First-principles data

ZnNi2Nb (P4/mmm); PET-OMat-S (machine-learned potential); energy of formation: -0.2 eV per atom
ordered Sn0.25Ge0.75S (C2/m); r2SCAN; energy of formation: -0.2 eV per atom
Heusler SnMnNi2; PBE; energy of formation: -0.1 eV per atom [experiment: formation enthalpy -119 kJ/mol, or -0.308 eV per atom (give or take 0.03, by high-temperature direct reaction calorimetry)]
TiScLa2O6 (I4/m); PW91 (remark: doubtful: it includes the strain energy of another functional's geometry); energy of formation: -3.4 eV per atom
ZnSnN2 (P3m1); PET-OMat-S (machine-learned potential); energy of formation: 0.1 eV per atom
NiScAs (F-43m); PBEsol; energy of formation: -1.0 eV per atom
MgAg7 (P-6m2); RPBE (remark: doubtful: it includes the strain energy of another functional's geometry); energy of formation: 0.0 eV per atom
AlIn2LuO6 (R3); SevenNet-l3i5 (machine-learned potential); energy of formation: -2.4 eV per atom
ordered Mg0.25Zn0.75O (Cc); PBE; energy of formation: -1.7 eV per atom
Mg4Pb4S7Se (Cm); PET-OMat-S (machine-learned potential); energy of formation: -0.9 eV per atom
Cd4CsAs3 (R-3m); r2SCAN; energy of formation: -0.4 eV per atom
V2LaKO7 (P4/mmm); PBE+U; energy of formation: -2.8 eV per atom